DFT results

When Ta4Cr3 (P6/mmm) is calculated with PBEsol+DMFT, the highest long-lived on-site d-electron moment in the paramagnetic (PM) phase is 0.212 μB, the highest instantaneous on-site magnetic moment of the d electrons is 1.986 μB and the quasiparticle mass renormalisation is 1.147.

When Pt (Cmcm) is calculated with LDA, the calculated band gap Eg is 0.00 eV. Experiment gives Pt (Fm-3m) a band gap of 0 eV (a metal, no gap).

We ran HSE06+D3 on LiScI4 (P2/m) and found that its unit-cell edge length a is 7.233 angstrom, its b-axis lattice constant is 4.164 angstrom, its unit-cell parameter c is 7.405 angstrom, its mass density is 4.366 g/cm³, its mean NN distance is 2.878 angstrom and its angle β between the conventional lattice vectors a and c is 107.4 deg.

We ran MACE-MPA-0 (machine-learned potential) on Cu2SO (Fmmm, #69) and found that its maximum zone-centre phonon frequency ω_max of the modelled cell is 391.5 cm-1.

We ran PBEsol on MgZn3Zr4Bi4 (I4mm, #107) and found that its ΔEf is -0.33 eV per atom.

When strontium peroxide (I4/mmm, #139) is calculated with MACE-MPA-0+D3(BJ) (machine-learned potential), the volume per atom is 14.4 Å^3/atom. Experimentally, SrO2 (I4/mmm) has a volume of 13.76 Å³/atom (diffraction).

When InGa2AlAs4 (Amm2, #38) (-3% strain along [100], no Poisson relaxation) is calculated with r2SCAN+D4, the calculated lowest direct bandgap is 0.870 eV.

When MgZr3 (I4/mmm, #139) is calculated with HISS, the lowest Γ-point phonon frequency excluding acoustic modes (imaginary reported as negative) is 75.63 cm-1.

We ran PET-OMat-S (machine-learned potential) on D1a WNi4 and found that its ΔEf is -0.11 eV per atom.

We ran r2SCANh on RbKPdBr4 (Pmmm, #47) and found that its calculated lowest direct bandgap is 2.320 eV.

When Ni2BiPO7 (Cm, #8) (lattice parameters set to Ni2VPO7 values) is calculated with r2SCAN, the lowest Γ-point phonon frequency excluding acoustic modes (imaginary reported as negative) is 62.91 cm-1.

We ran SOGGA on Rh2Fe3 (I4/mmm, #139) and found that its volume per atom is 12.5 Å^3/atom.